Simulation summary

| crystal | symmetry | system | functional | remark | result | experimental value |
|---|---|---|---|---|---|---|
| rhombohedral GeSb<sub>2</sub>Se<sub>4</sub> | R3m | 2D sheet, 2 layers | LDA | doubtful | vacuum work function 4.67 eV | - |
| trigonal CdZnSe<sub>2</sub> (11-20) surface | P3m1 | 4.1 Å film | HSE06@PBE | - | computed minimum direct energy gap 3.290 eV | bulk CdZnSe2 (alloy, F-43m): band gap 2.1 eV (experimental value quoted from Adachi's 2009 compilation) |